Simulation summary

(010) orthorhombic FeNiB surface (Ima2), 10.0 Å thick film
functional: PBEsol
work function: 4.1 eV

(001) rock salt TiC surface, 12.9 Å thick film
functional: PBE
work function: 4.5 eV
experiment: work function 3.8 eV ((001) face, experiment quoted from Oshima et al.)

Mn2CoPd (P4/mmm), (110) surface, 8.3 Å film
functional: PBEsol
work function: 4.6 eV

(11-20) rhombohedral ZnSnAsSb surface (R3m), 6.4 Å thick film
functional: BLYP
work function: 4.6 eV

(0001) 2H-Ag surface, 9.5 Å thick film
functional: r2SCAN
work function: 4.5 eV
experiment: Ag (fcc, Fm-3m): work function 4.3 eV

rhombohedral PtTe (R-3m), atomically thin sheet, N = 3 layers
functional: r2SCAN+rVV10
work function: 4.8 eV

Ti, (0001)-oriented film, ca. 9 Å thick, outermost titanium exchanged for silver
functional: PBE
work function: 3.8 eV

(110) cubic YCu surface (Pm-3m), 12.1 Å thick film
functional: r2SCAN
work function: 3.2 eV